Computed values

MoCoSi, (110)-cut slab, approximately 8 Å thick, indexed in the ordered unit cell, with Ir on the outermost Co sites / GGA-PBE (remark: doubtful) / D(E) averaged from about 0.2 eV below to about 0.2 eV above EF 0.318 states/eV per atom
ordered Sn₀.₅Ge₀.₅Se₂ (P2/m), free-standing 2D crystal, 1L / rev-vdW-DF2 (remark: doubtful: it includes the strain energy of another functional's geometry) / formation enthalpy -0.16 eV/atom
Pt₂S₂SeTe (P3m1), free-standing 2D crystal, 1L / PBE+D3(BJ) / cleavage energy 0.77 J/m2
2H-WSSe / r²SCAN+D3(BJ) / cell parameter a 3.233 Å / c lattice constant 12.71 Å / mass per unit volume 8.514 g/cm³ / mean nearest-neighbour distance 2.449 Å / average interlayer distance d 6.356 Å
NaSrP (P-62m) / PBE0@PBE / theoretical band-gap energy 2.62 eV
MnV (Pm-3m), In_V center, 1-in-16 replacement / GGA-PBEsol / cell parameter a 2.853 Å / doped-site bond distance d_avg, averaged over the 8 nearest neighbours 2.572 Å / change in average atomic volume 1.835 %
ordered Si₀.₅Sn₀.₁₂₅Ge₀.₃₇₅ (P-43m) / r2SCAN meta-GGA / VRH shear modulus G 56.28 GPa / E_Hill 136.0 GPa / mixing energy relative to SiSn and SiGe in the F-43m structure 33.29 meV atom⁻¹ / ν_VRH 0.208 / Vickers hardness HV from an empirical formula 8.499 GPa / polycrystalline longitudinal sound velocity 6.101 km/s
KLi₂PS₄(100) (I-42m), d_slab = 16.3 Å / HSE06@PBE / theoretical band-gap energy 3.48 eV
fcc ruthenium metal / GGA-PBEsol / mean atomic volume 13.4 Å³/atom; vs observed: Ru (P63/mmc): volume = 13.57 Å³/atom (diffraction)
Hf2TiN3 (I4/mmm), neutral N vacancy (next to 5 Hf and 1 Ti), 30-atom cell, from the pure elements / PET-MAD-S 1.6 (machine-learned potential) / energy of formation 3.45 eV
GaAlN2 (P3m1), neutral Ga vacancy, 36-atom cell, from the pure elements / GGA-PBEsol / energy of formation 7.67 eV
ordered Cd₀.₇₅Zn₀.₂₅Te (P-43m), neutral Cdᵢ center, 32-atom supercell / MS2 / theoretical maximum bandgap in the neighbourhood of the Fermi energy 0.602 eV / theoretical energy of the lowest unoccupied state relative to the highest occupied state 0.602 eV
TiVO₄ (Pnc2) / AM05 / D(E) averaged from about 0.4 eV below to about 0.4 eV above EF 0.434 states/eV per atom / degree of spin polarisation around EF 91.06 % / maximum spin magnetic moment on a single atom 0.749 μ_B
ScAlO₃ (scandium orthoaluminate) (R3c) / r2SCAN meta-GGA / formation enthalpy -3.54 eV/atom
Cd₂V₂O₇ (cadmium pyrovanadate) (C2/m), (110)-oriented surface, d_slab = 16.6 Å / r2SCAN meta-GGA / ionisation energy 7.48 eV
AgCuCl₂(11-20) (P3m1), d_slab = 7.9 Å / GGA-PBEsol / ionisation energy 5.51 eV
Pd2AuSn2 (P3m1) / GGA-PBEsol / cell parameter a 4.442 Å / c lattice constant 5.609 Å / mass per unit volume 11.21 g/cm³ / mean nearest-neighbour distance 2.688 Å / smallest interatomic separation 2.608 Å
MoP₄ (molybdenum tetraphosphide) (C2/c), (001)-oriented surface, d_slab = 5.4 Å / GGA-PBEsol / mean nearest-neighbour distance 2.225 Å / slab thickness between the outermost nuclei 3.801 Å / smallest interatomic separation 2.185 Å
NbW₃TeS₃Se₄, free-standing 2D crystal / r2SCAN meta-GGA / D(E) averaged from about 0.4 eV below to about 0.4 eV above EF 0.398 states/eV per atom / enthalpy of mixing from the two-dimensional end members NbW₃S₄Se₄ and NbW₃Te₄Se₄ of the same structure type 9.841 meV atom⁻¹
MgNi₂P(100) (Pnma), d_slab = 6.4 Å / GGA-PBEsol / E_vac − EF 3.58 eV
Sn₂Ge₆S₃Se₅ (Pm), free-standing 2D crystal, 1L / rSCAN (remark: doubtful: it includes the strain energy of another functional's geometry) / formation enthalpy -0.24 eV/atom
SiGe3 (P3m1) / PET-OMat-S (machine-learned potential) / formation enthalpy 0.02 eV/atom
MoSi₂C₃(010) (Imm2), d_slab = 4.8 Å / GGA-PBEsol / surface energy γ 1.77 J/m2
cementite (triiron carbide), (100)-oriented surface, d_slab = 10.0 Å / GGA-PBE / E_vac − EF 4.14 eV
AgAl₃ (C2/m) / GGA-PBE / cell parameter a 9.534 Å / cell length b 2.961 Å / c lattice constant 4.840 Å / mass per unit volume 4.640 g/cm³ / mean nearest-neighbour distance 2.819 Å / lattice parameter β (conventional cell) 98.44 deg
Th₃B₂C₃(110) (P2/m), d_slab = 5.2 Å / GGA-PBEsol / D(E) averaged from about 0.2 eV below to about 0.2 eV above EF 0.330 states/eV per atom
ZnTlGaO₄ (R3m), neutral V_O center (next to 1 Ga), pure-element reservoirs, 28-atom supercell / SevenNet-l3i5 (machine-learned potential) / energy of formation 2.51 eV
α-mercuric sulfide, Al_Hg center, 16.7% Al doping / r²SCAN+D3(BJ) (remark: doubtful) / change in average atomic volume -12.11 %
ZrV2CN2 (P3m1), S substituting for N (next to 3 V and 3 Zr), 12.5% S / r2SCAN meta-GGA / D(E) averaged from about 0.4 eV below to about 0.4 eV above EF 0.439 states/eV per atom
FePd4 (R-3m) / GGA-PBE / cell parameter a 2.767 Å / c lattice constant 33.51 Å
wurtzite cadmium(II) sulfide(11-20) (P6₃mc), d_slab = 10.5 Å / HSE06@PBE / theoretical minimum direct band gap 2.549 eV; vs observed: bulk CdS (P63mc): band gap = 2.4 eV (295 K)
Si3C2Ge (I-4m2), (100) surface, 6.5 Å film / GGA-PBEsol / surface energy γ 1.38 J/m2